First-principles data

- TaWMoP3 (R3): SevenNet-0 (machine-learned potential) elastic constant C44 97.73 GPa, Poisson's ratio ν_H in the Hill approximation 0.364, longitudinal sound speed in the polycrystalline material 5.432 km/s, S-wave velocity of the polycrystalline material 2.514 km/s, elastic Debye temperature θ_D 342.2 K
- PtPd2NiSi4 (Pm), under biaxial strain of +2.4% in the (100) plane: PBE longest Pt–neighbour distance in the first coordination sphere 2.995 Å, lattice strain perpendicular to the (100) planes -1.778 %
- Mg2CdZn2O5 (R3m), ordering with R3m symmetry, 30% of pairs unlike: PBE formation energy per atom -1.8 eV atom⁻¹
- Ga2BAs3 (P3m1), under biaxial strain of -1% in the (0001) plane: PBE (remark: without LO-TO splitting) top zone-centre optical mode 609 cm^-1
- Cd2HgS3 (P3m1): r2SCAN VRH shear modulus G 16.32 GPa, isotropic Young's modulus in the Voigt–Reuss–Hill (VRH) scheme 44.87 GPa, elastic constant C11 87.80 GPa, elastic constant C12 48.88 GPa, elastic constant C13 43.01 GPa
- Mn2Pt3C (P4_332): PBE formation energy per atom 0.1 eV atom⁻¹
- Al4As3Sb (R3m): GFN1-xTB (tight binding) mean atomic volume 23 Å³ per atom
- Pb3Ti2SnO9 (P4/mmm), at 12 GPa: r2SCAN relative volume change -5.565 %
- RbLiSO (P3m1): AM05 mean atomic volume 23 Å³ per atom
- ordered Sc0.5In0.5N (R-3m), at 6 GPa: r2SCAN frequency of the lowest Γ-point optical mode (negative values denote imaginary frequencies) 149.7 cm^-1, average ε_∞ 7.975, long-wavelength refractive index n_∞ averaged over polarisation directions 2.824, birefringence (n_e − n_o) -0.080
- Hg3Zn5S8 (P3m1): AM05 conduction-band effective mass 0.10 m_0
- Ga2PAs (P3m1), +4.5% shear strain between [11-20] and [1-100]: r2SCAN calculated energy gap 1.1 eV [lab value: unstrained Ga2PAs (alloy, F-43m): band gap = 2.0 eV (300 K)]
- La2Rh2Li (P4/mbm): rSCAN (remark: doubtful: it includes the strain energy of another functional's geometry) formation energy per atom -0.6 eV atom⁻¹
- Zn3InAlO6 (R3m), +1.5% strain along [11-20], no Poisson relaxation: SevenNet-0 (machine-learned potential) strain energy per atom 1.744 meV/atom, uniaxial stress (+ tensile, − compressive) 3.081 GPa
- rock-salt HfN (Fm-3m): PBEsol mean atomic volume 11 Å³ per atom [lab value: volume = 11.53 Å³/atom (diffraction)]
- zirconium(IV) silicate (I4_1md): LDA mean nearest-neighbour (NN) spacing 1.796 Å, lattice constant a 6.344 Å, cell length c 6.016 Å, mean distance d_avg of the 6 nearest atoms from the Zr site 2.062 Å
- SnPd2Te4Se2 (P3m1), on the lattice of TiPd2Te4Se2: PBE density of states within about 0.2 eV of the Fermi energy 0.447 states/eV per atom
- PbNbO3 (Pm-3m): PBEsol (remark: without LO-TO splitting) top zone-centre optical mode 548 cm^-1
- AuAg2Sn (Pmm2), under biaxial strain of -0.8% in the (010) plane: PBEsol lattice constant a 2.991 Å, unit-cell edge length b 9.438 Å, cell length c 5.292 Å, density 11.81 g/cc, mean nearest-neighbour (NN) spacing 2.870 Å, minimum first-shell coordination distance d_min of Au 2.835 Å
- Zr3TiO8 (C222), -1.5% biaxial strain in the (100) plane: PBEsol longest Ti–neighbour distance in the first coordination sphere 2.008 Å, lattice strain perpendicular to the (100) planes 1.869 %
- delafossite LuAgO2 (R-3m), +1.5% uniaxial strain along [11-20]: PBEsol cell length c 18.44 Å, density 8.414 g/cc, mean nearest-neighbour (NN) spacing 2.085 Å, minimum first-shell coordination distance d_min of Lu 2.219 Å, longest Lu–neighbour distance in the first coordination sphere 2.231 Å, avg. transverse strain ε_T -0.342 % [lab value: unstrained LuAgO2 (R-3m): a = 3.409, c = 18.588 Å (powder XRD)]
- MgZn2O3 (P3m1), +1.2% biaxial strain in the (0001) plane: PET-MAD-S 1.6 (machine-learned potential) mean atomic volume 12 Å³ per atom
- InGaPAs (P-4m2), under biaxial strain of -3.6% in the (110) plane: GW (G₀W₀@PBE) calculated direct band gap 0.847 eV
- cubic dirubidium hexafluoromanganate, (111) plane strained biaxially by +1.6%, remaining dimensions unchanged: optB88-vdW+U net spin moment 0.3 μ_B/atom